{"formula": "TiP4", "sg": "Cmmm", "xc": "PBEsol", "a-axis lattice constant [Å]": 5.013, "unit-cell edge length b [Å]": 10.14, "c lattice constant [Å]": 3.083, "ρ [g cm⁻³]": 3.641, "mean nearest-neighbor separation [Å]": 2.273, "mean separation ⟨d⟩ between phosphorus and its 2 closest neighbors [Å]": 2.213}
{"formula": "cubic perovskite BaNbO3", "sg": "Pm-3m", "case": "N substituting for O, 1 in 24", "xc": "r2SCAN", "a-axis lattice constant [Å]": 4.100, "avg. dopant–NN distance (2 neighbors) [Å]": 1.979, "relative change in mean atomic volume [%]": 0.038}
{"formula": "BaSn2O3", "sg": "C2", "xc": "PBEsol", "a-axis lattice constant [Å]": 10.63, "unit-cell edge length b [Å]": 5.803, "c lattice constant [Å]": 8.078}
{"formula": "BaCuSbSe3", "sg": "P-1, triclinic", "case": "Mg atom occupying a Sb lattice site (MgSb), substitution level 1/6", "xc": "r2SCAN", "a-axis lattice constant [Å]": 4.136, "unit-cell edge length b [Å]": 8.898, "c lattice constant [Å]": 9.218, "avg. dopant–NN distance (6 neighbors) [Å]": 2.789, "relative change in mean atomic volume [%]": -0.310}
{"formula": "TiTaMo2", "sg": "P4/mmm, tetragonal", "xc": "r2SCAN", "a-axis lattice constant [Å]": 4.509, "c lattice constant [Å]": 3.189}
{"formula": "TiPd4", "sg": "I4/m", "xc": "r2SCAN", "a-axis lattice constant [Å]": 6.226, "c lattice constant [Å]": 3.845, "ρ [g cm⁻³]": 10.55, "mean nearest-neighbor separation [Å]": 2.736, "closest atom–atom distance [Å]": 2.736}
{"formula": "Cr3Si-type Mo3Pt", "case": "Ga atom occupying a Pt lattice site (GaPt), substitution level 1/8", "xc": "r2SCAN", "a-axis lattice constant [Å]": 4.980, "avg. dopant–NN distance (12 neighbors) [Å]": 2.759, "relative change in mean atomic volume [%]": -0.283}
{"formula": "Cr31Sb", "sg": "I-4m2, tetragonal", "xc": "r2SCAN", "a-axis lattice constant [Å]": 9.055, "c lattice constant [Å]": 9.144}
{"formula": "Ba3MnSn2O9", "sg": "P-3m1", "xc": "r2SCAN", "a-axis lattice constant [Å]": 5.732, "c lattice constant [Å]": 7.020}
{"formula": "Mg3CdO4", "sg": "Pmn2_1, orthorhombic", "case": "Ga atom occupying a Mg lattice site (GaMg) (site 1 of 2), substitution level 1/12", "xc": "r2SCAN", "a-axis lattice constant [Å]": 6.725, "unit-cell edge length b [Å]": 5.776, "c lattice constant [Å]": 5.306, "avg. dopant–NN distance (4 neighbors) [Å]": 1.877, "relative change in mean atomic volume [%]": 0.608}
{"formula": "Sr2GeO4", "sg": "Fddd, orthorhombic", "case": "Ga atom occupying a Ge lattice site (GaGe), substitution level 1/4", "xc": "r2SCAN", "a-axis lattice constant [Å]": 6.587, "unit-cell edge length b [Å]": 10.56, "c lattice constant [Å]": 12.99, "avg. dopant–NN distance (4 neighbors) [Å]": 1.844, "relative change in mean atomic volume [%]": 0.678}
{"formula": "Y2ZrN3", "sg": "I4/mmm, tetragonal", "xc": "r2SCAN", "a-axis lattice constant [Å]": 3.385, "c lattice constant [Å]": 14.30}
{"formula": "ZrV3C4", "sg": "R-3m, rhombohedral", "xc": "r2SCAN", "a-axis lattice constant [Å]": 3.041, "c lattice constant [Å]": 29.60, "ρ [g cm⁻³]": 6.139, "mean nearest-neighbor separation [Å]": 2.126, "closest atom–atom distance [Å]": 2.104}
{"formula": "Pt2B", "sg": "Fddd", "xc": "r2SCAN", "a-axis lattice constant [Å]": 6.668, "unit-cell edge length b [Å]": 8.786, "c lattice constant [Å]": 10.76}
{"formula": "WSnTe4", "sg": "P1", "xc": "rVV10", "a-axis lattice constant [Å]": 3.757, "unit-cell edge length b [Å]": 6.939, "c lattice constant [Å]": 7.462, "ρ [g cm⁻³]": 7.372, "mean nearest-neighbor separation [Å]": 2.821, "average distance between each Te atom and its closest neighbour [Å]": 2.779}
{"formula": "Zr2PdSb3", "sg": "P-4m2, tetragonal", "case": "Ti atom occupying a Zr lattice site (TiZr), 25% Ti-doped", "xc": "r2SCAN", "a-axis lattice constant [Å]": 3.934, "c lattice constant [Å]": 8.528, "avg. dopant–NN distance (9 neighbors) [Å]": 2.935, "relative change in mean atomic volume [%]": -2.418}
{"formula": "Rb2SrCaAs2", "sg": "P-4m2", "case": "Sb substituting for As, 1 in 8", "xc": "r2SCAN", "a-axis lattice constant [Å]": 5.333, "c lattice constant [Å]": 8.053, "avg. dopant–NN distance (4 neighbors) [Å]": 3.235, "relative change in mean atomic volume [%]": 2.189}
{"formula": "Ba5P4", "sg": "Cmce, orthorhombic", "case": "Ge atom occupying a P lattice site (GeP) (next to 1 P), substitution level 1/16", "xc": "r2SCAN", "a-axis lattice constant [Å]": 16.74, "unit-cell edge length b [Å]": 8.399, "c lattice constant [Å]": 8.488, "average distance from the dopant site to its nearest neighbor [Å]": 2.378, "relative change in mean atomic volume [%]": 0.806}
{"formula": "Cs2Mo3As3", "sg": "P-6m2, hexagonal", "case": "Al atom occupying an As lattice site (AlAs) (site 2 of 2), substitution level 1/12", "xc": "r2SCAN", "a-axis lattice constant [Å]": 10.90, "c lattice constant [Å]": 4.451, "avg. dopant–NN distance (4 neighbors) [Å]": 2.718, "relative change in mean atomic volume [%]": 0.855}
{"formula": "BaRh3Ge2", "sg": "P6/mmm, hexagonal", "case": "La atom occupying a Ba lattice site (LaBa), substitution level 1/6", "xc": "r2SCAN", "a-axis lattice constant [Å]": 5.835, "c lattice constant [Å]": 3.693, "avg. dopant–NN distance (20 neighbors) [Å]": 3.422, "relative change in mean atomic volume [%]": -0.777}
{"formula": "Sc2Pd5Au5", "sg": "C2/m, monoclinic", "case": "Zn atom occupying an Au lattice site (ZnAu) (next to 4 Au, 6 Pd and 2 Sc), substitution level 1/15", "xc": "r2SCAN", "a-axis lattice constant [Å]": 12.29, "unit-cell edge length b [Å]": 3.940, "c lattice constant [Å]": 9.096, "avg. dopant–NN distance (12 neighbors) [Å]": 2.837, "relative change in mean atomic volume [%]": -0.546}
{"formula": "gamma2-Mn5Al8", "sg": "R3m", "case": "Pd substituting for Mn (next to 6 Al and 6 Mn), 1 in 10", "xc": "r2SCAN", "a-axis lattice constant [Å]": 12.93, "c lattice constant [Å]": 7.892, "avg. dopant–NN distance (12 neighbors) [Å]": 2.757, "relative change in mean atomic volume [%]": 2.191}
{"formula": "Ca3Ir2B", "sg": "C2/c, monoclinic", "xc": "r2SCAN", "a-axis lattice constant [Å]": 9.291, "unit-cell edge length b [Å]": 8.399, "c lattice constant [Å]": 6.920, "ρ [g cm⁻³]": 6.516, "mean nearest-neighbor separation [Å]": 2.360, "∠(a, c) of the conventional cell [degrees]": 103.3}
{"formula": "chalcopyrite CuAlSe2", "case": "In atom occupying a Cu lattice site (InCu), 25% In-doped", "xc": "r2SCAN", "a-axis lattice constant [Å]": 5.864, "c lattice constant [Å]": 10.99, "avg. dopant–NN distance (4 neighbors) [Å]": 2.909, "relative change in mean atomic volume [%]": 9.264}
{"formula": "CaRhIn4", "sg": "Pmma", "case": "Pb substituting for In (next to 2 Ca, 8 In and 2 Rh), 1 in 16", "xc": "r2SCAN", "a-axis lattice constant [Å]": 8.675, "unit-cell edge length b [Å]": 4.316, "c lattice constant [Å]": 7.441, "avg. dopant–NN distance (12 neighbors) [Å]": 3.195, "relative change in mean atomic volume [%]": 0.826}
{"formula": "Ti5Si3", "sg": "P63/mcm", "case": "Cd substituting for Ti (15-fold site), 1 in 20", "xc": "r2SCAN", "a-axis lattice constant [Å]": 7.452, "c lattice constant [Å]": 5.145, "avg. dopant–NN distance (15 neighbors) [Å]": 3.057, "relative change in mean atomic volume [%]": 0.813}
{"formula": "CdZn3Se4", "sg": "Cm", "case": "B substituting for Zn (site 1 of 3), 1 in 12", "xc": "r2SCAN", "a-axis lattice constant [Å]": 14.91, "unit-cell edge length b [Å]": 4.080, "c lattice constant [Å]": 7.036, "avg. dopant–NN distance (4 neighbors) [Å]": 2.150, "relative change in mean atomic volume [%]": -1.931}
{"formula": "orthorhombic MnAl6", "xc": "r2SCAN", "a-axis lattice constant [Å]": 7.478, "unit-cell edge length b [Å]": 6.399, "c lattice constant [Å]": 8.744, "expt.": "a = 7.552, b = 6.498, c = 8.87 Å (on the paper's own axes)"}
{"formula": "Au2SnSb2", "sg": "R-3m", "xc": "r2SCAN", "a-axis lattice constant [Å]": 4.149, "c lattice constant [Å]": 24.24, "ρ [g cm⁻³]": 10.43, "mean nearest-neighbor separation [Å]": 2.850, "closest atom–atom distance [Å]": 2.846}
{"formula": "Cd4Zn4S3Se5", "sg": "P3m1, trigonal", "case": "Cl atom occupying a Se lattice site (ClSe) (site 2 of 5), substitution level 1/15", "xc": "r2SCAN", "a-axis lattice constant [Å]": 4.085, "c lattice constant [Å]": 27.27, "avg. dopant–NN distance (4 neighbors) [Å]": 2.749, "relative change in mean atomic volume [%]": 0.732}
{"formula": "Ti2In5", "sg": "P4/mbm", "case": "Cd substituting for In (site 2 of 2), 1 in 20", "xc": "r2SCAN", "a-axis lattice constant [Å]": 10.04, "c lattice constant [Å]": 2.983, "avg. dopant–NN distance (10 neighbors) [Å]": 3.049, "relative change in mean atomic volume [%]": -0.094}
{"formula": "Ru2Pt3", "sg": "R-3m, rhombohedral", "xc": "r2SCAN", "a-axis lattice constant [Å]": 2.725, "c lattice constant [Å]": 34.05, "ρ [g cm⁻³]": 17.91, "mean nearest-neighbor separation [Å]": 2.667, "closest atom–atom distance [Å]": 2.579}